Computed values

Task: estimate the TPSS result for Mg₄SnSiO₈ (No. 156).
Answer: calculated Eg^dir 2.972 eV

Task: estimate the DFT-HSE06 result for SrLa2SnO6 (R3).
Answer: lowest optical phonon frequency at Γ (imaginary shown as negative) 111.0 cm-1

Q: What does DFT-PBEsol give for Cs2KNaOI2 (Immm) (-2.4% biaxial strain in the (001) plane)?
A: The lowest optical phonon frequency at Γ (imaginary shown as negative) is 25.31 cm-1, the one-third of the trace of the high-frequency dielectric tensor is 3.359 and the direction-averaged n(0) is 1.833.

Task: estimate the PET-OMat-S (machine-learned potential) result for Cu₂CdSnS₂Te₂ (No. 42) (remark: without LO-TO splitting).
Answer: highest Γ-point phonon frequency 272 cm-1

Q: What does DFT-HSE06 give for NbNiCo₄ (No. 216) (on the lattice of NbRhCo4)?
A: The net magnetic moment μ is 1.11 μ_B/atom.

Task: estimate the DFT-HSE06 result for MgCd₃Te₄ (No. 121).
Answer: calculated Eg 1.94 eV

Q: What does r2SCAN+rVV10 give for La₂FeAlO₆ (No. 87) (remark: not the ground state)?
A: The net magnetic moment μ is 0.50 μ_B/atom.

Task: estimate the DFT-PBEsol result for ZrCuGe (P4/nmm).
Answer: electrical resistivity at 300 K 14.4 μΩ-cm

Q: What does N12 give for Fe₄SbAs (No. 74) (remark: doubtful: it relaxed to a cell whose proportions differ from the given one's by over 8%)?
A: The N(E) within ~0.4 eV of EF is 1.114 states/eV per atom, the spin polarization near the Fermi level is -49.49 %, the maximum local spin moment is 1.704 μ_B and the ΔH_mix relative to Fe₂As (P4/nmm) and Fe₂Sb (P4/nmm) is 71.22 meV per atom.

Q: What does DFT-HSE06 give for Mg2ZnO3 (P-3m1)?
A: The calculated Eg is 4.94 eV.

Q: What does DFT-r2SCAN give for Ir₂In₂B (No. 71) (at 3 GPa)?
A: The N(E) within ~0.2 eV of EF is 0.298 states/eV per atom.

Q: What does PET-MAD-S 1.6+D3(BJ) (machine-learned potential) give for HgSnCl6 (R-3)?
A: The enthalpy of formation is -1.01 eV atom⁻¹.

Q: What does DD-RSH-CAM give for Cs₃RbN₆I₂ (No. 75)?
A: The calculated Eg is 6.90 eV.

Task: estimate the DFT-PBEsol result for SrCuGe (No. 194) (+0.8% biaxial strain in the (11-20) plane).
Answer: atomic volume 23.0 Å3/atom

Task: estimate the DFT-r2SCAN result for BaCaGa (P-1).
Answer: N(E) within ~0.4 eV of EF 0.711 states/eV per atom

Q: What does MACE-MPA-0+D3(BJ) (machine-learned potential) give for ZrSn₂S₅Se (No. 156)?
A: The lowest optical phonon frequency at Γ (imaginary shown as negative) is 25.12 cm-1.

Q: What does PBEsol+DMFT give for SrNi2Si2N (I4/mmm) (+2% uniaxial strain along [100])?
A: The calculated Eg is 0.00 eV.

Q: What does PET-MAD-S 1.6 (machine-learned potential) give for HfTaAl4 (F-43m)?
A: The vL (polycrystal) is 5.898 km/s, the vt (polycrystal) is 3.667 km/s and the Debye characteristic temperature from elastic data is 476.1 K.

Task: estimate the DFT-HSE06 result for Cu₂SiS₃ (No. 36) (-2% biaxial strain in the (001) plane).
Answer: longest Si bond length in the first coordination shell 2.244 Å and lattice strain perpendicular to the (001) planes 1.174 %

Q: What does DFT-HSE06 give for CrB-type tantalum monoboride (+1.5% uniaxial strain along [001], other dimensions held)?
A: The N(E) within ~0.2 eV of EF is 0.188 states/eV per atom, the mean Fermi speed is 7.230 10⁵ m/s, the E(ε) − E(0) is 4.457 meV per atom and the uniaxial stress (tension positive) is 8.450 GPa.

Task: estimate the MACE-MPA-0 (machine-learned potential) result for PtPdAgIn (No. 47).
Answer: VRH shear modulus G 44.19 GPa, Young's modulus E in the Hill approximation 118.9 GPa, polycrystalline Poisson's ratio ν (Hill average) 0.345, vL (polycrystal) 3.839 km/s, vt (polycrystal) 1.865 km/s and Debye characteristic temperature from elastic data 242.1 K

Task: estimate the DFT-PBEsol result for foordite (tin niobate).
Answer: enthalpy of formation -2.44 eV atom⁻¹

In experiments on unstrained Si3N4 (cubic spinel (c-Si3N4), Fd-3m), a = 7.732 Å (0 K, synchrotron x-ray powder diffraction). In experiments on unstrained Si3N4 (γ (cubic spinel), Fd-3m), the density is 4.012 g/cm³ (polycrystal).
Q: What does DFT-r2SCAN give for cubic trisilicon tetranitride (+4.5% uniaxial strain along [111])?
A: The length of lattice vector a is 7.833 Å, the theoretical density is 3.883 g/cm^3, the nearest-neighbor distance averaged over all atoms is 1.823 Å, the minimum distance from N to its nearest neighbors is 1.780 Å, the longest N bond length in the first coordination shell is 1.904 Å and the mean transverse strain ε_trans is -0.315 %.

Task: estimate the DFT-PBEsol result for Al3BP2As2 (Pmm2).
Answer: vL (polycrystal) 6.904 km/s, vt (polycrystal) 3.891 km/s and Debye characteristic temperature from elastic data 481.1 K